| crystal | space group | case | experiment | method | remark | result |
|---|---|---|---|---|---|---|
| orthorhombic SrMgOTe | Cmcm | - | - | PBE | - | formation energy per atom -1.87 eV per atom |
| rhombohedral SrCeH6 | R-3m | +3.38% shear strain between [0001] and [1-100] | - | MACE-MPA-0 (machine-learned potential) | - | E_strain 1.692 meV/atom; shear stress σs 1.541 GPa |
| eitelite Na2MgC2O6 | - | - | - | r2SCAN | - | conduction-band effective mass 1.19 m_e |
| tetragonal CoAgAl2 | P4/mmm | - | - | PBEsol | - | formation energy per atom -0.35 eV per atom |
| Y2In3BN6 | Pmm2 | at 4 GPa | - | PBEsol | - | lattice parameter a 3.228 Å; unit-cell edge length b 4.508 Å; unit cell dimension c 10.21 Å; crystal density 6.894 g/cm³; mean nearest-neighbour (NN) spacing 2.124 Å; mean distance d_avg of the 6 nearest atoms from the B site 2.252 Å |
| CoF2 | - | sheet | - | PBEsol | - | maximum atom-resolved spin moment 2.614 Bohr magnetons |
| HfGeSiN4 | I212121 | - | - | HSE06@PBE | - | calculated smallest direct gap 4.346 eV |
| hexagonal VN | P6_3/mmc | +1% biaxial strain in the (0001) plane | unstrained VN (NaCl type, Fm-3m): band gap = 0 eV (a metal, no gap) | PBEsol | - | calculated band gap 0.00 eV |
| C | - | sheet, -1.2% biaxial strain in its plane | - | CHGNet 0.3.0 (machine-learned potential) | - | lowest optical phonon frequency at Γ (imaginary shown as negative) 398.5 cm^-1 |
| hexagonal NbSeTe | P6_3mc | - | - | PBE+D3(BJ) | - | elastic constant C33 75.35 GPa; elastic constant C44 9.02 GPa; ν_VRH 0.285 |
| tetragonal ZnSnGe2O4 | I4mm | - | - | r2SCAN+rVV10 | doubtful: it includes the strain energy of another functional's geometry | formation energy per atom -1.31 eV per atom |
| monoclinic WP2 | - | +1% biaxial strain in the (010) plane | - | LAK | - | density of states within about 0.2 eV of the Fermi energy 0.234 states/eV per atom |
| B1 NaI | - | - | bulk modulus = 15.1 GPa (piston volume) | PET-OMAD-S+D3(BJ) (machine-learned potential) | - | bulk modulus K 20 GPa |
| cubic HgMn5O8 | F-43m | - | - | PBE+U | - | lattice parameter a 8.844 Å |
| Li2SrGeS4 | I-42m | +1.6% biaxial strain in the (001) plane, other dimensions held | unstrained Li2SrGeS4 (I-42m): band gap = 3.75 eV (powder, optical absorption edge) | PBE0@PBE | - | calculated band gap 3.88 eV |
| B2 NiMn | - | +1.5% shear strain between [001] and [110] | - | rSCAN | - | density of states within about 0.2 eV of the Fermi energy 0.533 states/eV per atom; spin polarization near the Fermi level -40.51 %; maximum atom-resolved spin moment 3.833 Bohr magnetons; E_strain 1.096 meV/atom; shear stress σs 1.767 GPa |
| tetragonal BiTlCo2O6 | P4mm | - | - | PBE+U | - | formation energy per atom -1.21 eV per atom |
| tetragonal Ge2CO2 | I-4m2 | - | - | HSE06@PBE | - | calculated smallest direct gap 2.686 eV |
| trigonal InAl2P3 | P3m1 | - | - | GW (G0W0@PBE) | - | calculated smallest direct gap 2.427 eV |
| monoclinic MgY2CrO6 | P2_1/c | - | - | PBE+U | - | maximum atom-resolved spin moment 2.070 Bohr magnetons |
| monoclinic Ga4PAsSb2 | Pm | +2.4% uniaxial strain along [100] | - | PBEsol | - | calculated band gap 0.00 eV |
| In3GaSe4 | I-42m | -0.5% biaxial strain in the (001) plane | - | LDA | - | out-of-plane strain normal to (001) 0.267 % |
| trigonal In3GaTe2Se2 | P3m1 | +1.5% biaxial strain in the (0001) plane, other dimensions held | - | PBE+D3(BJ) | - | E_strain 2.835 meV/atom; mean in-plane stress σ∥ (positive = tensile) 1.133 GPa |
| SnGeSi4 | Imm2 | -1.5% biaxial strain in the (001) plane | - | PBEsol | - | average volume per atom 22.2 Å³/atom |